First-principles data

CuZnSnO₄ [Imma] (at 600 K) was studied in DFT-r2SCAN, where its lattice thermal conductivity (a) equals 8.7 W/(m K), its lattice thermal conductivity (b) equals 10 W/(m K) and its lattice thermal conductivity (c) equals 6.6 W/(m K).
Within DFT-r2SCAN, scheelite-type hafnium silicate [I4₁/a] (at 300 K) is found to have a lattice thermal conductivity of 16 W/(m K), an isotopically pure lattice thermal conductivity of 16 W/(m K), a lattice thermal conductivity in 100 nm grains of 8.4 W/(m K), a lattice thermal diffusivity of 5.5 mm²/s, an isochoric heat capacity of 2.81 MJ/(m³ K) and a heat capacity weighted anharmonic linewidth percent of frequency of 0.89. As measured, HfSiO4 (I41/amd) has a thermal conductivity of 11 W/(m K) (polycrystal, 295 K).